DFT results

KAg<sub>3</sub>O<sub>4</sub> (Pm-3n, No. 223)
functional: DFT-r2SCAN
volume: 13 Å³ per atom

LiMnCuGe2 (P4/nmm)
functional: DFT-r2SCAN
volume: 17 Å³ per atom

Ca<sub>4</sub>NiCd (F-43m, No. 216)
functional: DFT-r2SCAN
volume: 29 Å³ per atom

NbVO5 (P4)
functional: DFT-r2SCAN
volume: 13 Å³ per atom

ZnNi<sub>3</sub>O<sub>6</sub> (R3, No. 146)
functional: r2SCAN+U
volume: 9 Å³ per atom

Hg<sub>2</sub>OCl (C2/m, No. 12)
functional: r2SCAN+rVV10
volume: 22 Å³ per atom
experiment: Hg2OCl (C2/c): volume 20.13 Å³/atom (diffraction)

Fe2P-type barium chloride
functional: r2SCAN+rVV10
volume: 29 Å³ per atom
experiment: BaCl2 (Fm-3m): volume 32.95 Å³/atom (diffraction)

zirconium nitride fluoride (P2<sub>1</sub>/c, No. 14)
functional: r2SCAN+D4
volume: 13 Å³ per atom

LiMgIr<sub>2</sub> (Fm-3m, No. 225)
functional: DFT-PBE
volume: 14 Å³ per atom

Na<sub>2</sub>ZnSiSe<sub>4</sub> (I-4, No. 82)
functional: r2SCAN+rVV10
volume: 25 Å³ per atom

HgZn<sub>2</sub>S<sub>3</sub> (Imm2, No. 44)
functional: r2SCAN+rVV10
volume: 21 Å³ per atom

hexagonal zirconium monophosphide
functional: DFT-r2SCAN
volume: 19 Å³ per atom
experiment: ZrP (Fm-3m): volume 18.30 Å³/atom (diffraction)

RbAc2CuTeS3 (Cmcm)
functional: DFT-r2SCAN
volume: 32 Å³ per atom

sodium zinc antimonide (P6<sub>3</sub>mc, No. 186)
functional: r2SCAN+rVV10
volume: 22 Å³ per atom
experiment: NaZnSb (P4/nmm): volume 24.61 Å³/atom (diffraction)

Mg2TiIr5B2 (P4/mbm)
functional: DFT-r2SCAN
volume: 13 Å³ per atom

molybdenum ditelluride (C2/m, No. 12)
functional: DFT-PBEsol
volume: 25 Å³ per atom
experiment: MoTe2 (P63/mmc): volume 24.96 Å³/atom (diffraction)